intermetallic LaCu2In (Fm-3m, No. 225), uniaxial strain ε = -1.5% along [111]; WC; average volume per atom: 19.2 Å³ per atom [measured: unstrained LaCu2In (Fm-3m): volume 20.14 Å³/atom (diffraction)]
Eu3Ni2Si (europium nickel silicide) (Fd-3m, No. 227); PBE+U; lattice parameter along the a axis: 12.91 Å
SnSb2Se2Te2 (R-3m, No. 166); PET-OMat-S (machine-learned potential); elastic stiffness constant C44: 25.86 GPa; VRH Poisson's ratio: 0.344; polycrystalline longitudinal sound velocity: 3.302 km s⁻¹; aggregate shear-wave velocity V_S: 1.612 km s⁻¹; Debye characteristic temperature from elastic data: 175.5 K
PbCdS2 (lead cadmium sulfide) (P3m1, No. 156), P = 1 GPa; hybrid DFT (HSE06); calculated direct gap E_g,dir: 2.590 eV
HfZrPbBaO6 (Pmm2, No. 25); HSEsol; calculated VBM–CBM gap: 4.59 eV
Cd5HgSe5Te (P3m1); WC (remark: doubtful: it includes the strain energy of another functional's geometry); formation enthalpy: -0.46 eV per atom
Co3NiSi8 (cobalt nickel silicide) (Pmmm, No. 47); DFT (PBE); lattice parameter along the a axis: 3.794 Å; lattice parameter b: 5.382 Å; unit-cell parameter c: 7.577 Å; ρ: 4.938 g/cc; average nearest-neighbor distance ⟨d_NN⟩: 2.313 Å; minimum first-shell coordination distance d_min of Co: 2.305 Å
Sn3S2Se4 (P-3m1), P-3m1 order with 17% unlike pairs; DFT (LDA) (remark: doubtful: it includes the strain energy of another functional's geometry); energy relative to the ordered P3m1 structure: 0.167 meV atom⁻¹
InB4P5 (R3m, No. 160); DFT (LDA); formation enthalpy: -0.23 eV per atom
Y2FeAlO6 (yttrium iron aluminum oxide) (Fm-3m, No. 225), P = 10 GPa; DFT (PBE); net spin moment: 0.10 Bohr magnetons per atom
AlB3N2As2 (Cm, No. 8); GFN1-xTB (tight binding); lowest ω_opt(Γ) (< 0 if imaginary): -59.75 cm-1
HfV2Nb2N5 (hafnium vanadium niobium nitride) (R3m, No. 160); DFT (r2SCAN); average volume per atom: 10.1 Å³ per atom
RbLuF4 (R-3m); DFT (PBE); m_e*: 0.50 m_e
CuSn3O4 (copper tin oxide) (P4mm, No. 99); PBEsol+D3(BJ); mean density of states in a window of roughly ±0.2 eV centred on E_F: 0.212 states/eV per atom
1T-FeCl2 (P-3m1); vdW-DF; mean density of states in a window of roughly ±0.2 eV centred on E_F: 1.055 states/eV per atom; ⟨v_F⟩: 1.134 10⁵ m/s; spin polarization ratio near the Fermi energy: -100 %; highest spin moment of any atom: 3.611 μ_B [measured: FeCl2 (R-3m): ordered moment 4.2 μB (for Fe, 4.2 K)]
SnSi3 (tin silicide) (P3m1, No. 156), uniaxial strain ε = +3.6% along [1-100]; PET-MAD-S 1.6 (machine-learned potential) (remark: without LO-TO splitting); highest Γ-point phonon frequency: 464 cm-1
MnS (manganese sulfide) (Cmc2_1, No. 36), uniaxial strain ε = -0.75% along [100]; PET-OMat-S+D3(BJ) (machine-learned potential) (remark: doubtful); E_strain: 0.134 meV atom⁻¹; uniaxial stress (+ tensile, − compressive): -0.299 GPa
intermetallic AgAuPdSn (Pm, No. 6); DFT (PBEsol); formation enthalpy: -0.24 eV per atom
intermetallic FeCo3 (Cmmm, No. 65), under biaxial strain of -2.4% in the (001) plane; DFT (PBEsol); net spin moment: 1.82 Bohr magnetons per atom
intermetallic CoIn3 (P6_3/mmc, No. 194); DFT (PBEsol); formation enthalpy: 0.29 eV per atom
intermetallic TiIn (P4/mmm, No. 123), uniaxial [100] strain of +1.5%, laterally clamped; WC; calculated VBM–CBM gap: 0.00 eV
Ge2S2TeSe, sheet; DFT (r2SCAN) (remark: doubtful); workfunction: 4.85 eV
Nb2CGa MAX phase (P63/mmc); DFT (r2SCAN); mean density of states in a window of roughly ±0.2 eV centred on E_F: 0.420 states/eV per atom
CoPdSi2 (cobalt palladium silicide) (P2_1, No. 4), uniaxial [010] strain of +3%, laterally clamped; DFT (PBE); mean density of states in a window of roughly ±0.2 eV centred on E_F: 0.440 states/eV per atom